NaCl2 (space group I4/mmm, no. 139) | PBEsol+D3(BJ) | formation enthalpy -1.48 eV/atom
MoTaCN (space group P31m, no. 157) | HSE06 (remark: doubtful: it includes the strain energy of another functional's geometry) | formation enthalpy -0.57 eV/atom
CaPdP2O6 (space group R3, no. 146) | WC | formation enthalpy -1.85 eV/atom
Ba2N2Br (space group C2/c, no. 15) | LDA (remark: doubtful: it includes the strain energy of another functional's geometry) | formation enthalpy -1.47 eV/atom
MgBePb2As4 (space group I-4) | r²SCAN+rVV10+SOC | formation enthalpy -0.14 eV/atom
K2NaLiTe2 (space group P-4m2) | LDA | formation enthalpy -1.04 eV/atom
YZrIn2 (space group Fm-3m, no. 225) | SevenNet-l3i5 (machine-learned potential) | formation enthalpy -0.38 eV/atom
FeGa (space group Cmcm, no. 63) | r²SCAN (remark: not the ground state) | formation enthalpy 0.05 eV/atom
Sr2HgO3 (space group I4/mmm) | r²SCAN | formation enthalpy -2.13 eV/atom
BeZn3S3Te (space group P3m1, no. 156) | LDA (remark: doubtful: it includes the strain energy of another functional's geometry) | formation enthalpy -0.72 eV/atom
ScSeF (space group C2/m, no. 12) | LDA (remark: doubtful: it includes the strain energy of another functional's geometry) | formation enthalpy -2.72 eV/atom
ordered Ga2BiAs0.5Sb0.5 (space group P3m1, no. 156) | MACE-MPA-0 (machine-learned potential) | formation enthalpy -0.09 eV/atom
SnGeSi3 (space group R3m) | r²SCAN+rVV10 | formation enthalpy 0.11 eV/atom
SrZnIn2Sn (space group I4mm, no. 107) | SevenNet-0 (machine-learned potential) | formation enthalpy -0.34 eV/atom
Ba3SiO5 (space group P-43m) | r²SCAN+D4 | formation enthalpy -3.11 eV/atom
Sc2VPO8 (space group I-4m2) | PBEsol | formation enthalpy -2.99 eV/atom
SnCuS2 (space group Pmna, no. 53) | r²SCAN+SOC | formation enthalpy -0.12 eV/atom
Ag3BiS4 (space group I-42m, no. 121) | HSE06 | formation enthalpy -0.08 eV/atom
SrLaKSSe2 (space group Cmcm, no. 63) | SOGGA (remark: doubtful: it includes the strain energy of another functional's geometry) | formation enthalpy -1.59 eV/atom
Ca6SnS8 (space group Fm-3m, no. 225) | SCAN | formation enthalpy -2.06 eV/atom
MnHfCl6 (space group R-3) | r²SCAN | formation enthalpy -1.91 eV/atom
WInO4 (space group Cmmm) | r²SCAN | formation enthalpy -1.99 eV/atom
ordered In0.5Al0.25Ga0.25Se (space group C2, no. 5) | GAM (remark: doubtful: it relaxed to a cell whose proportions differ from the given one's by over 8%) | formation enthalpy -0.39 eV/atom
Hf2O (space group P42/mnm, no. 136) | OFR2 (remark: doubtful: it includes the strain energy of another functional's geometry) | formation enthalpy -1.78 eV/atom
Sr2Ca4TeSe5 (space group C2/m, no. 12) | optB86b-vdW (remark: doubtful: it includes the strain energy of another functional's geometry) | formation enthalpy -2.05 eV/atom
CsCuC2 (space group P4/mmm, no. 123) | LDA | formation enthalpy 0.41 eV/atom
Cu2GaAlSeS3 (space group P1) | HSE06 | formation enthalpy -0.82 eV/atom
LaYSc2Au4Ga4 (space group C2/m, no. 12) | r²SCAN | formation enthalpy -0.86 eV/atom
SrGeP (space group P4/nmm, no. 129) | LDA (remark: doubtful: it includes the strain energy of another functional's geometry) | formation enthalpy -0.70 eV/atom
Au5InAl4 (space group P4/mmm) | LDA (remark: doubtful: it includes the strain energy of another functional's geometry) | formation enthalpy -0.28 eV/atom
MnCo2S4 (space group P-1, no. 2) | r²SCAN (remark: not the ground state; doubtful: it relaxed to a cell whose proportions differ from the given one's by over 8%) | formation enthalpy -0.67 eV/atom
Mg2Y (space group I4/mmm, no. 139) | LDA | formation enthalpy -0.06 eV/atom [observed: Mg2Y (P63/mmc): formation enthalpy = -36.01 kJ/mol, or -0.1244 eV/atom (calorimetry)]